Computed values

compound & space group & case & theory & remark & result & measured \\
\hline
ordered Sc$_{0.75}$In$_{0.25}$N & Pm$\bar{3}$m & at 20 GPa & r2SCAN meta-GGA & without LO-TO splitting & highest zone-center phonon 611 cm⁻¹ & - \\
SnHfS$_4$ & P$\bar{4}$m2 & - & MACE-MPA-0 (machine-learned potential) & - & volume 22.1 Å³ per atom & - \\
3R-MoSSe & R3m & -2% biaxial strain in the (0001) plane & GFN1-xTB (tight binding) & doubtful: it relaxed to a cell whose proportions differ from the given one's by over 8% & calculated band gap 1.26 eV & MoSSe (P3m1): optical gap = 1.68 eV (film, 1 layer, photoluminescence) \\
ordered Hf$_{0.375}$Zr$_{0.625}$N & P$\bar{6}$m2 & P-6m2 order with 38% unlike pairs & MACE-MPA-0 (machine-learned potential) & - & volume 12.0 Å³ per atom & - \\
Ga2AlNAs2 & Imm2 & - & MACE-MPA-0 (machine-learned potential) & - & lowest optical phonon at the zone centre (negative if imaginary) 85.58 cm⁻¹ & - \\
W4S3Se5 & Cm & Cm order with 50% unlike pairs & PET-OMat-S (machine-learned potential) & doubtful: it includes the strain energy of another functional's geometry & formation energy -0.64 eV per atom & - \\
Al$_3$NiPtMo & Amm2 & -1.2% uniaxial strain along [100] & DFT (PBEsol) & - & density of states within about 0.2 eV of the Fermi level 0.713 states/eV per atom; energy relative to the unstrained cell 0.574 meV/atom; uniaxial stress, positive in tension -0.691 GPa & - \\
MgHf2O5 & Cmcm & -2.4% uniaxial strain along [010], other dimensions held & DFT (PBEsol) & - & energy relative to the unstrained cell 7.066 meV/atom; uniaxial stress, positive in tension -6.919 GPa & - \\
CdAuLu$_6$ & Pm$\bar{3}$ & at 4 GPa & DFT (PBEsol) & - & density of states within about 0.2 eV of the Fermi level 1.212 states/eV per atom & - \\
TiSiC2 & P3m1 & - & DFT (PBEsol) & - & electron effective mass 0.89 electron masses & - \\
ZrSnTe4 & P2/m & +3% uniaxial strain along [001], other dimensions held & PBE+D3(BJ) & - & density of states within about 0.2 eV of the Fermi level 0.471 states/eV per atom; energy relative to the unstrained cell 5.183 meV/atom; uniaxial stress, positive in tension 1.825 GPa & - \\
Zr2Si & I4/mcm & +1.5% biaxial strain in the (001) plane & DFT (PBEsol) & - & lattice constant a 6.658 Å; lattice constant c 5.215 Å; density 6.049 g/cm³; mean distance to the nearest neighbour 2.754 Å; shortest distance from Zr to its first shell of neighbours 2.827 Å; longest distance from Zr to its first shell of neighbours 3.548 Å & unstrained Zr2Si (I4/mcm): density = 5.99 g/cm³; unstrained Zr2Si (tetragonal, I4/mcm): a = 6.612 Å \\
ordered NiZnSb$_{0.5}$As$_{0.5}$ & P4mm & -0.5% uniaxial strain along [001] & optB88-vdW & - & density of states within about 0.2 eV of the Fermi level 0.445 states/eV per atom & - \\
Ga$_2$S$_2$Te & I4$_1$md & +2.4% biaxial strain in the (001) plane & DFT (PBEsol) & - & static dielectric constant 9.5 & - \\
MoHfS$_4$ & P$\bar{6}$m2 & - & r2SCAN+D3(BJ) & - & formation energy -1.27 eV per atom & - \\
VHfN$_2$ & P$\bar{6}$m2 & on the lattice of HfNbN2 & DFT (PBE) & - & density of states within about 0.2 eV of the Fermi level 0.491 states/eV per atom; mean Fermi velocity 2.886 10⁵ m/s & - \\
Ti$_2$SnBaO$_6$ & P4/mmm & - & r2SCAN meta-GGA & - & calculated band gap 1.69 eV & - \\
Al$_2$Ni$_3$Lu & P6/mmm & - & DFT (PBE) & - & magnetic moment 0.00 μB per atom & - \\
InS & - & nanosheet, on the lattice of InSe & DFT (PBEsol) & - & lowest optical phonon at the zone centre (negative if imaginary) 42.12 cm⁻¹ & - \\
ordered MgSn$_{0.5}$Ge$_{0.5}$O$_2$ & Cm & - & DFT-LDA & - & electron effective mass 0.38 electron masses & - \\
SnSc$_2$BaO$_6$ & P4/mmm & - & DFT (PBEsol) & - & density of states within about 0.2 eV of the Fermi level 0.693 states/eV per atom & - \\
MoO$_2$ & Fd$\bar{3}$m & - & CHGNet 0.3.0 (machine-learned potential) & - & volume 15.1 Å³ per atom & MoO2 (P21/c): volume = 10.96 Å³/atom (diffraction) \\
ordered Cd$_{0.625}$Hg$_{0.375}$S$_{0.875}$Se$_{0.125}$ & R3m & - & PBE+D3 & - & formation energy -0.55 eV per atom & - \\
ordered Ga$_{0.5}$Al$_{0.5}$Sb & Pmc2$_1$ & +1.8% shear strain between [100] and [010] & HSE06@PBE & - & calculated smallest direct gap 0.916 eV & - \\